Computed values

When orthorhombic Hf2ZrScNb4 (space group Cmm2, orthorhombic) (Cmm2 ordered phase, 0% dissimilar pairs) is calculated with PET-OMAD-S (machine-learned potential), the atomic volume is 19.6 Å³ per atom.
When tetragonal YCo2B2 (space group I4/mmm, tetragonal) (constrained to the YCo2P2 lattice) is calculated with DFT-HSE06, the theoretical Eg is 0.00 eV.
When rhombohedral ordered Sn0.0625Ge0.875Si0.0625 (space group R3m, rhombohedral) is calculated with DFT-r2SCAN, the atomic volume is 23.4 Å³ per atom.
When Cs4Au2AsSb (space group Amm2) is calculated with DFT-r2SCAN, the average electron effective mass is 0.47 mₑ.
We ran rSCAN on YScIn6 (space group P4/mmm) (remark: doubtful: it includes the strain energy of another functional's geometry) and found that its ΔHf is -0.47 eV atom⁻¹.
We ran rev-vdW-DF2 on hexagonal ZnGa2SiO6 (space group P-6m2, hexagonal) and found that its ΔHf is -1.93 eV atom⁻¹.
We ran rVV10 on rhombohedral ZrTeClI (space group R3m, rhombohedral) and found that its harmonic mean of the directional hole effective masses is 0.829 mₑ.
When Ba2MnP2O8 (space group C2/m) (-0.8% biaxial strain in the (001) plane) is calculated with DFT-HSE06, the largest single-site spin moment (m_max) is 4.341 μ_B, the strain energy is 0.978 meV/atom and the half-trace of the in-plane stress tensor (compression negative) is -1.203 GPa.
When rhombohedral CaNi3SiGe3O12 (space group R-3, rhombohedral) is calculated with PET-OMat-S (machine-learned potential), the compression modulus is 202 GPa.
We ran DFT-HSE06 on Rb3KIn4Sb4H4 (space group R3m) and found that its theoretical Eg is 1.39 eV.
When CsAgF4 (space group P4/mmm) is calculated with MS-PBEl, the reflectivity at 589 nm is 21.26 %, the index of refraction n for 589 nm light is 0.650, the optical extinction coefficient at a wavelength of 589 nm is 0.761, the index of refraction n for 193 nm light is 1.260 and the optical extinction coefficient at a wavelength of 193 nm is 0.078.
When orthorhombic ZrS3 (space group Cmcm, orthorhombic) (at 1.5 gigapascals) is calculated with TPSS, the harmonic mean of the directional hole effective masses is 1.154 mₑ. When ZrS3 (P21/m) at ambient pressure is measured, the hole mass is 0.49 m_e (along a, nano-ARPES).
We ran PBE0-1/3 on triclinic CuSiF6 (space group P-1, triclinic) (constrained to the CuGeF6 lattice) and found that its theoretical Eg is 7.40 eV.
When C14H22CuN4 (space group P-1) (at 0.5 GPa) is calculated with DFT (LDA) (remark: doubtful), the harmonic mean of the directional hole effective masses is 6.399 mₑ.
We ran CHGNet 0.3.0 (machine-learned potential) on 2H-Ge and found that its compression modulus is 52 GPa. Experiment gives Ge (Fd-3m) a bulk modulus of 77.2 GPa.
When monoclinic MnAu6Ag2 (space group C2/m, monoclinic) (+2.4% biaxial strain parallel to (100), zero out-of-plane strain) is calculated with PET-OMat-S (machine-learned potential), the strain energy is 14.70 meV/atom and the half-trace of the in-plane stress tensor (compression negative) is 5.237 GPa.
We ran DFT-r2SCAN on orthorhombic Al4Se4TeS (space group Pmm2, orthorhombic) (under biaxial strain of -3% in the (100) plane) and found that its maximum distance from Al to its first-shell neighbors is 2.556 Å and its ε⊥ (normal to the (100) plane) is 1.130 %.
We ran DFT-r2SCAN on ZnCd4Se2Te3 (space group Cm) and found that its mean Cd-site bond distance (CN = 4) is 2.774 Å.
When HfTiAg10 (space group I4/mmm) (+1% uniaxial strain along [001]) is calculated with DFT-r2SCAN, the atomic volume is 17.6 Å³ per atom.
We ran DFT-r2SCAN on monoclinic Sr2Hf2ZrO8 (space group C2/m, monoclinic) and found that its atomic volume is 15.2 Å³ per atom.
We ran DFT-PBEsol on Co4Ga3Sn (space group P4/mmm) (-0.75% uniaxial strain along [100]) and found that its atomic volume is 12.3 Å³ per atom.
We ran rVV10 on tetragonal Ta5Re3 (space group P4/mmm, tetragonal) and found that its DOS near EF (about ±0.2 eV) is 0.319 states/eV per atom.
When tetragonal MgTe (space group I4/m, tetragonal) is calculated with DFT-PBEsol, the compression modulus is 32 GPa.
We ran DFT-PBEsol on CuAl2-type FeGe2 and found that its DOS near EF (about ±0.2 eV) is 0.494 states/eV per atom, its spin polarisation in the vicinity of the Fermi level is -25.83 % and its largest single-site spin moment (m_max) is 1.181 μ_B. Experimentally, it has an ordered moment of 1 μB (for Fe, 4.2 K, approximate).
When SC16 GaAs (space group Pa-3) (+1.6% biaxial strain in the (001) plane) is calculated with DFT-PBEsol, the atomic volume is 21.2 Å³ per atom. As measured, unstrained GaAs (F-43m) has a volume of 22.59 Å³/atom (diffraction).
When trigonal Ag3AlGa2S6 (space group P31c, trigonal) is calculated with DFT-r2SCAN, the average electron effective mass is 0.38 mₑ.
We ran DFT-r2SCAN on hexagonal BaAuP (space group P-6m2, hexagonal) (+0.5% strain applied along the [0001] axis) and found that its lattice parameter a is 4.411 Å, its unit cell dimension c is 13.78 Å, its mass density is 7.835 g cm⁻³, its mean distance to the closest neighbouring atom is 2.839 Å, its minimum distance from P to its nearest neighbors is 2.547 Å and its maximum distance from P to its first-shell neighbors is 2.547 Å.
We ran DFT-HSE06 on cubic U3As4 (space group I-43d, cubic) and found that its theoretical Eg is 0.00 eV. Experiment gives it a band gap of 0 eV (Th3P4 type, metallic, no gap).
When UIr6Ge6 (space group P6/mmm) is calculated with DFT-PBEsol (remark: not the ground state), the ΔHf is -0.24 eV atom⁻¹.
When hexagonal Fe3Sn (space group P63/mmc, hexagonal) is calculated with mBEEF, the theoretical Eg is 0.00 eV.
We ran DFT-r2SCAN on tetragonal Li2MnCl4 (space group I-42m, tetragonal) (remark: doubtful) and found that its harmonic mean of the directional hole effective masses is 2.175 mₑ.
When tetragonal Mn2FeCoC4 (space group I-4, tetragonal) is calculated with DFT-HSE06, the net magnetization is 0.68 μB/atom.